LaTiTaO6 (P312); PBE; density: 6.207 g/cm^3; mean nearest-neighbor separation: 2.035 angstrom; length of lattice vector a: 5.251 angstrom; unit-cell edge length c: 5.195 angstrom; Ta-site bond length averaged over the 6 nearest neighbours: 2.000 angstrom
GeBiSbS₄, sheet; PBEsol (remark: doubtful); IP: 5.99 eV
MgAg₂SnS₄ (I4̄); PBE; mh* (harmonic average over directions): 0.388 m_0
GeBiSb₃Te₇ (P3m1); rVV10; atomic volume: 33.6 Å3/atom
wurtzite GaP (P63mc); PBE0@PBE; theoretical smallest valence-to-conduction band gap at the same k-point: 2.699 eV; vs measured: GaP (P63mc): band gap = 2.19 eV (nanostructure, film, 10 K, photoluminescence excitation)
K₂NaScF₆ (I4/mmm); AM05; theoretical electronic band gap: 6.92 eV
2H-tungsten(IV) selenide; LDA; lowest optical phonon frequency at Γ (imaginary shown as negative): 26.50 1/cm
SiGe (Cm); GFN1-xTB (tight binding) (remark: doubtful: the gap is so narrow that the bands may be inverted); mh* (harmonic average over directions): 0.174 m_0
CaBPF₁₀ (P6̄2m); PBEsol (remark: doubtful); mh* (harmonic average over directions): 3.728 m_0
B20 ruthenium monosilicide, biaxially strained by +0.75% in the (001) plane; PBEsol; atomic volume: 13.0 Å3/atom
MnFeNi₂ (Pmmm), under uniaxial strain of -2.4% in the [001] direction; PET-OMat-S (machine-learned potential); atomic volume: 11.5 Å3/atom
Co₄GeSi₃ (R3); PBEsol; atomic volume: 10.9 Å3/atom
Pd₄SiGe₃ (Pm); PBEsol; ΔHf: -0.53 eV atom⁻¹
Cd₄S₂SeTe (Pmm2), at 4.5 GPa; rev-vdW-DF2; distance from Se to its farthest first-shell neighbor: 2.753 angstrom; (V − V0)/V0: -9.822 %
CdHgZnSe₃ (P3m1); PBE (remark: doubtful); shear modulus (VRH average): 16.05 GPa; E_Hill: 43.18 GPa; elastic stiffness c11: 70.07 GPa; elastic stiffness c12: 36.01 GPa; elastic stiffness c13: 31.59 GPa; elastic stiffness c33: 81.05 GPa
InBSeF4 (F-43m); PBEsol; atomic volume: 13.5 Å3/atom